r²SCAN gives Sn3Si3N8 in Pm, no. 6 (under biaxial strain of -1.2% in the (010) plane) a volume per atom of 13.0 A^3/atom.

optB88-vdW predicts that SiGe in P3m1, no. 156 has a volume per atom of 22.1 A^3/atom.

PBE predicts that Ga2PSb in P-4m2 has a volume per atom of 25.2 A^3/atom.

r²SCAN predicts that HCoSe2 in Cmcm (at 10 GPa) has a volume per atom of 14.9 A^3/atom.

PBEsol predicts that Ta3Mo3C2N in P3 has a volume per atom of 12.8 A^3/atom.

LDA predicts that 1T-TiSe2 in P-3m1 has a volume per atom of 19.7 A^3/atom. Experimentally, it has a volume of 21.60 Å³/atom (diffraction).

GFN1-xTB (tight binding) gives NiCu7 in Fm-3m, no. 225 (under biaxial strain of +1% in the (001) plane) a volume per atom of 13.7 A^3/atom.

PET-OMAD-S (machine-learned potential) gives KScSTe in Pmm2, no. 25 a volume per atom of 35.7 A^3/atom.

LDA gives Ag6InSn in Pmm2, no. 25 (under biaxial strain of +1.5% in the (100) plane) a volume per atom of 18.3 A^3/atom.

PET-OMAD-S (machine-learned potential) gives Ni3Sn2Bi2 in C2/m, no. 12 (under biaxial strain of +3% in the (001) plane) a volume per atom of 19.4 A^3/atom.

PBE gives PdAu2Cu in P3m1 (at 8 GPa) a volume per atom of 15.3 A^3/atom.

PBE predicts that Cu4SiCO6 in C2 has a volume per atom of 14.6 A^3/atom.

SevenNet-0 (machine-learned potential) gives Ta2O5 in Cmmm a volume per atom of 14.1 A^3/atom. In experiments on Ta2O5 (Pmmm), the volume is 12.73 Å³/atom (diffraction).

PBE gives TiSiC2 in P63mc (-1.5% uniaxial strain along [1-100]) a volume per atom of 11.7 A^3/atom.

PBE predicts that GeSi4C4Sn in R3m, no. 160 (under biaxial strain of +0.8% in the (0001) plane) has a volume per atom of 13.5 A^3/atom.

PBE gives Pb4Sn3S5Se2 in R3m, no. 160 a volume per atom of 27.0 A^3/atom.

PET-OMat-S (machine-learned potential) gives Cu2NF in P-4m2, no. 115 (under biaxial strain of +3% in the (001) plane) a volume per atom of 12.3 A^3/atom.

LDA gives TiIr3O8 in P2/m, no. 10 (uniaxial strain ∥ [001]: +1%) a volume per atom of 10.4 A^3/atom.

LDA gives CaHfO2F2 in R3m, no. 160 (uniaxial strain ∥ [11-20]: -1.6%) a volume per atom of 11.6 A^3/atom.

PW91 predicts that RuIr in P4/mmm, no. 123 has a volume per atom of 14.1 A^3/atom.

LDA predicts that B2 NiMn in Pm-3m, no. 221 has a volume per atom of 11.4 A^3/atom. As measured, it has a volume of 13.23 Å³/atom (diffraction).

PBE+U gives FeNbO3F2 in Cmcm a volume per atom of 13.6 A^3/atom.

PBE predicts that half-Heusler LiZnAs has a volume per atom of 17.8 A^3/atom.

LDA predicts that ZnPbO2 in P4mm, no. 99 (remark: doubtful: it relaxed to a cell whose proportions differ from the given one's by over 8%) has a volume per atom of 14.6 A^3/atom.

PET-MAD-S 1.6 (machine-learned potential) gives Ge2Sb2Te5 in Cm (+1.5% uniaxial strain along [001]) a volume per atom of 32.2 A^3/atom.

PBE gives B2NP in Cm, no. 8 a volume per atom of 9.0 A^3/atom.

PBE predicts that ZnPdO2 in Pmna, no. 53 (under biaxial strain of +2% in the (010) plane) has a volume per atom of 12.7 A^3/atom.

optB86b-vdW predicts that Ba3MgNb2O9 in P-3m1, no. 164 has a volume per atom of 13.7 A^3/atom. In experiments on it, the volume is 13.64 Å³/atom (diffraction).

PBE gives CoNiSb6 in C2/m (+1% biaxial strain in the (001) plane) a volume per atom of 24.5 A^3/atom.

PET-OMAD-S+D3(BJ) (machine-learned potential) gives Na2CO3 in C2/m, no. 12 (under biaxial strain of +3% in the (010) plane) a volume per atom of 11.5 A^3/atom. Measurements on unstrained Na2CO3 (C2/m) find a volume of 11.52 Å³/atom (diffraction).

PBE predicts that Zr3N4 in I-43d, no. 220 has a volume per atom of 16.1 A^3/atom.

r²SCAN gives SiGeP2O in P21, no. 4 (under biaxial strain of +1.5% in the (010) plane) a volume per atom of 19.7 A^3/atom.